Simulation summary

We ran r2SCAN+rVV10 on Al<sub>2</sub>InN<sub>3</sub> (I-4m2) (-0.5% biaxial strain in the (001) plane) and found that its theoretical smallest valence-to-conduction band gap at the same k-point is 2.194 eV. We ran HISS on Ti3AuN (Pm-3m) (+1% biaxial strain in the (001) plane) and found that its volume is 13.8 Å^3/atom. We ran AFQMC on BLiSe<sub>2</sub> (I-42d) and found that its atomization energy per atom is 3.923 eV per atom. When Ca<sub>2</sub>LiNRh (P4/mmm) (on the lattice of Ca2RhAgN) is calculated with r2SCAN, the near-Fermi-level density of states (DOS, window half-width ≈ 0.2 eV) is 0.490 states/eV per atom, the ħω_p (directional average) is 4.132 eV, the unscreened plasma energy in the basal plane is 2.622 eV, the unscreened plasma frequency along c is 6.120 eV, the direction-averaged ρλ is 15.04 10⁻¹⁶ Ω m² and the in-plane ρλ product is 33.30 10⁻¹⁶ Ω m². When YMg3Pt4Sb4 (P-43m) is calculated with PET-OMAD-S (machine-learned potential), the volume is 21.4 Å^3/atom. We ran PBEsol on AlAsGa<sub>2</sub>Sb<sub>2</sub> (I-4m2) and found that its bulk modulus K is 68 GPa. When Pb<sub>6</sub>STe<sub>5</sub> (P-3m1) is calculated with LDA (remark: doubtful), the electron effective mass is 0.11 m_0. We ran r2SCAN on ordered Ba<sub>0.25</sub>Ca<sub>0.75</sub>Te (Cmmm) and found that its static k value is 12.5. We ran BEEF-vdW on AsCd<sub>2</sub>HgI<sub>3</sub> (Pm) and found that its hole conductivity effective mass (directional harmonic mean) is 0.560 m_0. We ran PBEsol on BeSe<sub>2</sub>Zn (P-4m2) (+2% uniaxial strain along [001]) and found that its E<sub>strain</sub> is 1.630 meV per atom and its σ (uniaxial, tension positive) is 1.480 GPa. When GeInPt<sub>6</sub> (P4/mmm) is calculated with PBEsol, the elastic modulus C<sub>33</sub> is 319.9 GPa, the elastic modulus C<sub>44</sub> is 82.89 GPa, the Poisson's ratio from the Hill-averaged bulk and shear moduli is 0.365, the polycrystalline longitudinal elastic wave velocity v<sub>l</sub> is 4.241 km/s, the transverse wave speed c<sub>T</sub> in a polycrystalline solid is 1.955 km/s and the θ<sub>D</sub> from the mean sound velocity is 263.4 K. We ran HSE06 on AlMgPt<sub>2</sub> (I4/mmm) and found that its near-Fermi-level density of states (DOS, window half-width ≈ 0.2 eV) is 0.181 states/eV per atom, its Fermi velocity averaged over the Fermi surface is 12.63 10⁵ m/s, its Hill-averaged shear modulus G<sub>H</sub> is 73.72 GPa, its modulus of elasticity (Hill average) is 193.5 GPa, its elastic modulus C<sub>11</sub> is 235.2 GPa and its elastic modulus C<sub>12</sub> is 148.4 GPa. We ran AM05 on Ga2AlSb3 (C2221) (remark: doubtful: it includes the strain energy of another functional's geometry) and found that its formation energy from the elements is -0.12 eV per atom. When Ir2CoAl3 (P-3m1) is calculated with SevenNet-l3i5 (machine-learned potential) (remark: without LO-TO splitting), the maximum zone-center phonon frequency (no LO-TO splitting) is 367 cm^-1. When Al<sub>4</sub>ScZr (F-43m) (on the lattice of ScZrGa4) is calculated with r2SCAN-L, the near-Fermi-level density of states (DOS, window half-width ≈ 0.2 eV) is 0.378 states/eV per atom. We ran PET-OMAD-S (machine-learned potential) on BaGa<sub>3</sub>Mg (I4mm) (remark: without LO-TO splitting) and found that its maximum zone-center phonon frequency (no LO-TO splitting) is 250 cm^-1. We ran r2SCAN on Nb3Co2Cu (P-3m1) (+2% uniaxial strain along [11-20], other dimensions held) (remark: without LO-TO splitting) and found that its maximum zone-center phonon frequency (no LO-TO splitting) is 252 cm^-1. When Pb2MgCrO6 (I4/m) is calculated with r2SCAN, the theoretical E<sub>gap</sub> is 0.00 eV. When Cu2MnZrTe4 (Fmm2) is calculated with SevenNet-0 (machine-learned potential), the volume is 29.9 Å^3/atom. We ran MACE-MPA-0 (machine-learned potential) on Br<sub>3</sub>CaIn (Cmcm) and found that its volume is 34.3 Å^3/atom. When BaPt (P6<sub>3</sub>/mmc) is calculated with r2SCAN, the lattice parameter a is 5.089 angstrom, the c lattice constant is 5.442 angstrom, the mass per unit volume is 9.043 g/cm3 and the average distance from each atom to its closest neighbor is 2.980 angstrom. Experiment gives it a = 5.057, c = 5.42 Å (293 K, diffraction). We ran revM11 on CdGaSbSe (R3m) and found that its theoretical E<sub>gap</sub> is 4.98 eV. When O<sub>2</sub>PbZn (Pnma) (at 8 GPa) is calculated with r2SCAN, the theoretical E<sub>gap</sub> is 2.07 eV. We ran PBEsol on Ba<sub>8</sub>Ni<sub>3</sub>Pt (R-3m) and found that its transverse wave speed c<sub>T</sub> in a polycrystalline solid is 1.169 km/s and its θ<sub>D</sub> from the mean sound velocity is 113.2 K. When Ba<sub>2</sub>LaO<sub>6</sub>Sb (Fm-3m) is calculated with r2SCAN, the minimum optical phonon frequency ω<sub>min</sub> at the Γ point (imaginary modes negative) is -110.2 cm^-1. We ran r2SCAN on calcium hexafluorosilicate (Fm-3m) (on the lattice of CaTiF6) and found that its minimum optical phonon frequency ω<sub>min</sub> at the Γ point (imaginary modes negative) is 88.85 cm^-1, its average electronic part of the relative permittivity is 1.716, its n<sub>avg</sub> (long-wavelength limit, mean over directions) is 1.310 and its double refraction (n<sub>e</sub> − n<sub>o</sub>) is 0.000. When Al<sub>2</sub>B (P-3m1) is calculated with r2SCAN, the room-temperature resistivity is 4.7 μΩ-cm. When BaSrCa2O2Te2 (P3m1) is calculated with r2SCAN, the volume is 29.6 Å^3/atom. When IrNi (Pmmn) is calculated with r2SCAN, the volume is 12.5 Å^3/atom. We ran optB86b-vdW+U on Ba<sub>2</sub>O<sub>4</sub>V (I4/mmm) and found that its magnetic moment is 0.14 μB per atom. When AgGeO<sub>5</sub>Ta (C2/c) is calculated with PBEsol, the minimum optical phonon frequency ω<sub>min</sub> at the Γ point (imaginary modes negative) is -42.66 cm^-1, the average electronic part of the relative permittivity is 4.820 and the n<sub>avg</sub> (long-wavelength limit, mean over directions) is 2.195. When Al<sub>2</sub>BGa<sub>2</sub>N<sub>5</sub> (Imm2) is calculated with r2SCAN, the hole conductivity effective mass (directional harmonic mean) is 0.664 m_0.